tungstenite (WS<sub>2</sub>) (space group P6<sub>3</sub>/mmc)
functional: DFT-LDA
mean atomic volume: 16.9 Å³ per atom
experimental value: volume 17.68 Å³/atom (diffraction)